Computed values

formula  space group  functional  ΔH$_{f}$ [eV per atom]  lab value
PbSmCa$_{2}$N  P4/mmm  DFT-PBE  -0.91  -
MnNiRb$_{2}$Br$_{6}$  I4/m  r2SCAN+U+rVV10  -1.37  -
Ru$_{2}$ScSi$_{2}$  Pbcm  DFT-r2SCAN  -0.86  -
BiNaSeS  Cc  HSE06+D3  -0.83  -
TiZrSi  P4/nmm  DFT-r2SCAN  -0.83  -
LaGe$_{2}$ (lanthanum digermanide)  P6/mmm  DFT-PBE  -0.66  -
Ca2Sn2Ge3O12  I41/acd  r2SCANh  -2.20  -
BaO$_{4}$H$_{2}$  C2/c  DFT-r2SCAN  -1.18  -
PbMgLi$_{2}$  Fm$\bar{3}$m  DFT-r2SCAN  -0.31  -
SnLi$_{2}$Cs$_{2}$Se$_{4}$  Ibam  DFT-PBE  -1.07  -
AlTi$_{2}$Sc  Cmcm  DFT-PBE  -0.20  -
hexagonal FeInO3  P63/mmc  DFT-r2SCAN  -1.76  -
Cs2Sr9Te9  I4/mmm  r2SCAN+rVV10  -1.80  -
TlAsO$_{3}$  P$\bar{3}$1c  r2SCAN+rVV10  -1.29  -
SrSi$_{2}$ (strontium disilicide)  P6$_{3}$/mmc  DFT-r2SCAN  -0.39  SrSi2 (I41/amd): formation enthalpy -120.9 kJ/mol, or -0.4177 eV/atom (298 K, Knudsen effusion mass spectrometry and weight loss)
HfK$_{2}$Sb$_{2}$  Ibam  DFT-r2SCAN  -0.61  -